Computed values

With mTASK, we obtain for TiRuNiAl (F-43m) (on the lattice of TiRuRhAl) a net magnetic moment μ of 0.23 μB/atom.
With HSE06 hybrid DFT, we obtain for L12 Ni₃Cr a net magnetic moment μ of 1.25 μB/atom.
As measured, Ni (Fm-3m) has a saturation moment per atom of 0.6 μB (bulk value). Calculations on Ni (Pm-3n) with HSE06 hybrid DFT yield a net magnetic moment μ of 1.00 μB/atom.
Calculations on Mn2AlB2 MAB phase (Cmmm) (+1% biaxial strain in the (001) plane) with DFT-LDA yield a net magnetic moment μ of 0.14 μB/atom.
Experimentally, unstrained Fe0.75Pt0.25 (Pm-3m) has a saturation moment per atom of 2.15 μB. With TM, we obtain for L12 PtFe₃ (+2.4% (110) biaxial strain, out-of-plane dimension fixed) a net magnetic moment μ of 2.20 μB/atom.
With r2SCAN+rVV10, we obtain for FrFeF6 (R-3) (on the lattice of FrOsF6) a net magnetic moment μ of 0.38 μB/atom.
With WC, we obtain for Al₃Fe₂ (P3̄m1) (at the lattice parameters of Fe₂Ga₃) a net magnetic moment μ of 0.70 μB/atom.
With r2SCAN meta-GGA, we obtain for VRu2Si (Fm-3m) (at 10 GPa) (remark: not the ground state) a net magnetic moment μ of 0.25 μB/atom.
Calculations on CrTiLi₂S₄ (P2/m) with optB86b-vdW (remark: doubtful) yield a net magnetic moment μ of 0.26 μB/atom.
Calculations on AgPdTi₂ (Fm3̄m) (at the lattice parameters of Sc₂PdAg) with r2SCAN meta-GGA yield a net magnetic moment μ of 0.71 μB/atom.
With r2SCAN meta-GGA, we obtain for TiLa₂Te (R3̄m) (remark: not the ground state) a net magnetic moment μ of 0.52 μB/atom.
With TM, we obtain for PbFeAg₂S₄ (Fmm2) a net magnetic moment μ of 0.00 μB/atom.
Calculations on FeN4 (P-1) (-3% biaxial strain in the (001) plane, other dimensions held) with DFT-LDA yield a net magnetic moment μ of 0.02 μB/atom.
With DFT-LDA, we obtain for CuNiCo (P4mm) a net magnetic moment μ of 0.69 μB/atom.
With HISS, we obtain for VMgCa₂O₄ (Cmmm) (remark: not the ground state) a net magnetic moment μ of 0.38 μB/atom.
Calculations on Ga₂NiRh₃ (P3̄m1) (shear strain of +2.25% between the [0001] and [112̄0] directions) with rMS-RPBEl yield a net magnetic moment μ of 0.29 μB/atom.
As measured, unstrained MnAlGe (Cu2Sb type, P4/nmm) has a saturation moment per atom of 0.567 μB (spontaneous moment). With DFT (PBEsol), we obtain for Cu2Sb-type manganese aluminum germanide ((110) biaxial strain, ε = +2%) a net magnetic moment μ of 0.63 μB/atom.
With AM05, we obtain for NiAuCu2 (R3m) a net magnetic moment μ of 0.04 μB/atom.
Calculations on Mn₂YGeSi (I4mm) with r2SCAN meta-GGA yield a net magnetic moment μ of 0.87 μB/atom.
With HISS, we obtain for Co₂RhIr₂ (Cmcm) (remark: doubtful: the cell isn't fully relaxed) a net magnetic moment μ of 1.06 μB/atom.
With r2SCAN+rVV10, we obtain for In₄Ni₃Co (Im3̄m) a net magnetic moment μ of 0.21 μB/atom.
With DFT (PBEsol), we obtain for CaTiZnGa (F-43m) (on the lattice of CaScZnGa) a net magnetic moment μ of 0.27 μB/atom.
With HSE06 hybrid DFT, we obtain for PdCu₂Cr (P4/mmm) (at the lattice parameters of CrPt₂Pd) a net magnetic moment μ of 1.16 μB/atom.
With optB88-vdW, we obtain for Zn₂MnBa₂Sb₂O₂ (I4/mmm) a net magnetic moment μ of 0.54 μB/atom.